| formula | symmetry | system | functional | computed bandgap [eV] | expt. |
|---|---|---|---|---|---|
| RhSn2 | Fm-3m | - | HSE | 0.0 | RhSn2 (C16, I4/mcm): band gap 0 eV (a metal, no gap) |
| orthorhombic CdBeSSe | Pmn2_1 | - | HSE | 3.0 | - |
| HfTaZrSi6 | P2 | - | r2SCAN+D3(BJ) | 0.0 | - |
| cubic Li2WO4 (lithium tungstate) | Fd-3m | - | HSE | 6.3 | Li2WO4 (R-3): optical gap 3.5 eV (indirect allowed Tauc fit, UV-Vis Kubelka-Munk Tauc plot) |
| rhombohedral Ba2BiTaO6 | - | at 5 GPa | revTPSS | 2.4 | Ba2BiTaO6 (R-3): band gap 3.2 eV (film, 40 nm, optical absorption) |
| orthorhombic Au2Si | Cmcm | - | HSE | 0.0 | - |
| orthorhombic TiCuZnAl | Pmmm | on the lattice of TiAuZnAl | WC | 0.0 | - |
| hexagonal Cu3N (copper(I) nitride) | P6_322 | - | HSE12 | 0.0 | Cu3N (phase not stated): optical gap 1.48 eV (powder, direct gap, Cu second phase present) |